{"formula": "SrPd2Bi", "sg": "R-3m", "case": "neutral Sr vacancy, 32-atom cell, from the pure elements", "xc": "HSE06", "remark": "doubtful: it includes the strain energy of another functional's geometry", "defect formation enthalpy ΔHf [eV]": 3.52}
{"formula": "TiCuAl", "sg": "Amm2", "case": "neutral Cu-on-Ti antisite (next to 5 Al, 7 Cu and 4 Ti), 36-atom cell, from the pure elements", "xc": "r²SCAN+D3(BJ)-ATM", "defect formation enthalpy ΔHf [eV]": 1.26}
{"formula": "CuY2Mg2", "sg": "C2/c", "case": "neutral Y vacancy defect, 30-atom cell, from the pure elements", "xc": "HSE06", "remark": "doubtful: it includes the strain energy of another functional's geometry", "defect formation enthalpy ΔHf [eV]": 1.75}
{"formula": "AgGa3Al", "sg": "P63mc", "case": "neutral Ga-on-Ag antisite, 40-atom cell, from the pure elements", "xc": "PBEsol", "defect formation enthalpy ΔHf [eV]": 0.30}
{"formula": "W3MoN4", "sg": "Pmn21", "case": "neutral Mo vacancy, 32-atom cell, from the pure elements", "xc": "HSE06", "remark": "doubtful: it includes the strain energy of another functional's geometry", "defect formation enthalpy ΔHf [eV]": -2.45}
{"formula": "SnGa3Co4", "sg": "R-3m", "case": "neutral Co-on-Ga antisite defect (8-fold site), 32-atom cell, from the pure elements", "xc": "SevenNet-0 (machine-learned potential)", "defect formation enthalpy ΔHf [eV]": 0.85}
{"formula": "CrW2TaN4", "sg": "P1", "case": "neutral W vacancy defect (site 2 of 2), 32-atom cell, from the pure elements", "xc": "PBEsol", "defect formation enthalpy ΔHf [eV]": -0.43}
{"formula": "RuHfPb2O6", "sg": "I4/m", "case": "neutral Pb vacancy defect, 30-atom cell, from the pure elements", "xc": "PBEsol", "defect formation enthalpy ΔHf [eV]": 1.64}
{"formula": "TaGe2", "sg": "P3112", "case": "neutral Ta vacancy defect, 27-atom cell, Ge-rich", "xc": "PET-MAD-S 1.6 (machine-learned potential)", "defect formation enthalpy ΔHf [eV]": 1.66}
{"formula": "Ga4PAsSb2", "sg": "Amm2", "case": "neutral Ga vacancy (next to 1 As, 1 P and 2 Sb), 32-atom cell, from the pure elements", "xc": "HSE06", "remark": "doubtful: it includes the strain energy of another functional's geometry", "defect formation enthalpy ΔHf [eV]": 3.25}
{"formula": "Al2Ga6As7Sb", "sg": "Pmm2", "case": "neutral As vacancy defect (site 2 of 4), 32-atom cell, from the pure elements", "xc": "PET-OMat-S (machine-learned potential)", "defect formation enthalpy ΔHf [eV]": 3.24}
{"formula": "AlGa3In4P8", "sg": "Pm", "case": "neutral Ga-on-P antisite defect (site 6 of 8), 32-atom cell, from the pure elements", "xc": "PET-OMat-S (machine-learned potential)", "defect formation enthalpy ΔHf [eV]": 2.51}
{"formula": "InGaAl2P4", "sg": "I-4", "case": "neutral In interstitial, 32-atom cell, from the pure elements", "xc": "HSE06", "remark": "doubtful: it includes the strain energy of another functional's geometry", "defect formation enthalpy ΔHf [eV]": 5.47}
{"formula": "Nb2TiPtS8", "sg": "P3m1", "case": "neutral Nb vacancy defect (site 1 of 2), 36-atom cell, from the pure elements", "xc": "r²SCAN+D3(BJ)-ATM+SOC", "remark": "doubtful: it includes the strain energy of another functional's geometry", "defect formation enthalpy ΔHf [eV]": 5.53}
{"formula": "V5P3N", "sg": "P63/mcm", "case": "neutral O at an interstitial site, 36-atom cell, from the pure elements", "xc": "r²SCAN+rVV10", "defect formation enthalpy ΔHf [eV]": 2.15}
{"formula": "In6Ag3Ni", "sg": "P3m1", "case": "neutral In vacancy defect (next to 5 Ag and 6 In), 30-atom cell, from the pure elements", "xc": "WC", "remark": "doubtful: it includes the strain energy of another functional's geometry", "defect formation enthalpy ΔHf [eV]": 0.76}
{"formula": "CsK2Cu3Sb2", "sg": "R-3m", "case": "neutral K-on-Cs antisite, 32-atom cell, from the pure elements", "xc": "HSE06", "remark": "doubtful: it includes the strain energy of another functional's geometry", "defect formation enthalpy ΔHf [eV]": 0.15}
{"formula": "Ga6In2As3Sb5", "sg": "Fmm2", "case": "neutral Ga-on-In antisite defect, 32-atom cell, from the pure elements", "xc": "MS-PBEl", "remark": "doubtful: it includes the strain energy of another functional's geometry", "defect formation enthalpy ΔHf [eV]": -0.15}
{"formula": "HfTiCo2Cu2Al2", "sg": "P-4m2", "case": "neutral Al vacancy (8-fold site), 32-atom cell, from the pure elements", "xc": "HSE06", "remark": "doubtful: it includes the strain energy of another functional's geometry", "defect formation enthalpy ΔHf [eV]": 3.49}
{"formula": "Pt7CaSb2P2", "sg": "I4/mmm", "case": "neutral Sb vacancy defect, 24-atom cell, from the pure elements", "xc": "r2SCAN", "defect formation enthalpy ΔHf [eV]": 2.37}
{"formula": "Au", "sg": "R-3m", "case": "neutral Au vacancy, 27-atom cell, from the pure elements", "measured": "Au (Fm-3m): vacancy formation energy = 0.92 eV (by differential dilatometry)", "xc": "rVV10", "defect formation enthalpy ΔHf [eV]": 0.44}
{"formula": "Sr8AsP5", "sg": "I-4", "case": "neutral P vacancy defect (site 2 of 2), 28-atom cell, from the pure elements", "xc": "HSE06", "remark": "doubtful: it includes the strain energy of another functional's geometry", "defect formation enthalpy ΔHf [eV]": -0.73}
{"formula": "InScY2N4", "sg": "Pmm2", "case": "neutral Sc-on-Y antisite defect (site 1 of 2), 32-atom cell, from the pure elements", "xc": "LDA", "remark": "doubtful: it includes the strain energy of another functional's geometry", "defect formation enthalpy ΔHf [eV]": 0.02}
{"formula": "Zn7S4Se3", "sg": "R3", "case": "neutral Se-on-S antisite defect (site 1 of 2), 28-atom cell, from the pure elements", "xc": "PBEsol", "defect formation enthalpy ΔHf [eV]": 0.35}